We ran rSCAN on Au_Zn (site 3 of 5) in CdZn5Se3Te3 (Cm) (1 in 15) and found that its theoretical largest energy gap near the Fermi level is 1.275 eV and its theoretical energy of the lowest unoccupied state relative to the highest occupied state is 0.000 eV. When a neutral F interstitial in Sr2CdO3 (Immm) (30-atom cell) is calculated with r2SCANh, the theoretical largest energy gap near the Fermi level is 1.927 eV, the theoretical energy of the lowest unoccupied state relative to the highest occupied state is 1.400 eV, the total spin moment per cell is 1 Bohr magnetons and the highest spin moment of any atom is 0.651 Bohr magnetons. When a neutral S vacancy (next to 3 Cd and 1 Mg) in MgCdS2 (P3m1) (32-atom cell) is calculated with HSE06, the theoretical largest energy gap near the Fermi level is 2.012 eV and the theoretical energy of the lowest unoccupied state relative to the highest occupied state is 2.012 eV. We ran HSE06 on Sb_S (next to 1 Mg and 3 Zn) in MgZn2S3 (Pmn2_1) (1 in 12) and found that its theoretical largest energy gap near the Fermi level is 1.658 eV and its theoretical energy of the lowest unoccupied state relative to the highest occupied state is 0.000 eV. We ran TASK on N_P in IrPTe (Pbca) (1 in 8) and found that its theoretical largest energy gap near the Fermi level is 0.874 eV and its theoretical energy of the lowest unoccupied state relative to the highest occupied state is 0.874 eV. When Rb_Sr (10-fold site) in Sr3TiO5 (I4/mcm) (1 in 12) is calculated with r2SCAN+D3(BJ)-ATM (remark: doubtful), the theoretical largest energy gap near the Fermi level is 3.812 eV. When a neutral Cu-on-P antisite (10-fold site) in Cs3RbCu2P2 (Pm) (32-atom cell) is calculated with PBEsol, the theoretical largest energy gap near the Fermi level is 0.332 eV and the theoretical energy of the lowest unoccupied state relative to the highest occupied state is 0.332 eV. When K2AcBiSe4 (P2/m) is calculated with TM, the theoretical largest energy gap near the Fermi level is 1.842 eV and the theoretical energy of the lowest unoccupied state relative to the highest occupied state is 1.842 eV. We ran vdW-DF2 on Bi_Te in Cu3VSe2Te2 (Cmm2) (1 in 8) and found that its theoretical largest energy gap near the Fermi level is 0.377 eV and its theoretical energy of the lowest unoccupied state relative to the highest occupied state is 0.000 eV. We ran HSE06 on Ga3Al4As2Sb5 (P1) and found that its theoretical largest energy gap near the Fermi level is 1.262 eV and its theoretical energy of the lowest unoccupied state relative to the highest occupied state is 1.262 eV. When Pb_Sn in Ca2SnO4 (Pbam) (1 in 4) is calculated with HSE06, the theoretical largest energy gap near the Fermi level is 3.838 eV and the theoretical energy of the lowest unoccupied state relative to the highest occupied state is 3.838 eV. In experiments on undoped Ca2SnO4 (Pbam), the band gap is 5.05 eV. We ran HSE06 on Ba2SeTe (P4/mmm) and found that its theoretical largest energy gap near the Fermi level is 2.483 eV and its theoretical energy of the lowest unoccupied state relative to the highest occupied state is 2.483 eV. We ran LDA on Cu2ZnSiSe4 (Pmn21) and found that its theoretical largest energy gap near the Fermi level is 0.369 eV and its theoretical energy of the lowest unoccupied state relative to the highest occupied state is 0.369 eV. When it is measured, the band gap is 2.2 eV (wurtz-stannite, indirect, E parallel to c, extrapolated to 0 K). When BeAl6P2As5 (C2) (far pair) is calculated with HSE06, the theoretical largest energy gap near the Fermi level is 1.679 eV and the theoretical energy of the lowest unoccupied state relative to the highest occupied state is 0.000 eV. We ran HSE06 on ZnTa2O6 (Imm2) and found that its theoretical largest energy gap near the Fermi level is 4.465 eV and its theoretical energy of the lowest unoccupied state relative to the highest occupied state is 4.465 eV. In experiments on ZnTa2O6 (Pbcn), the band gap is 4.36 eV. We ran HSE06 on Ti_W in Ba2WO5 (Pnma) (1 in 4) (remark: doubtful) and found that its theoretical largest energy gap near the Fermi level is 2.115 eV. In experiments on undoped Ba2WO5 (Pnma), the band gap is 3.9 eV (powder, UV-vis diffuse reflectance).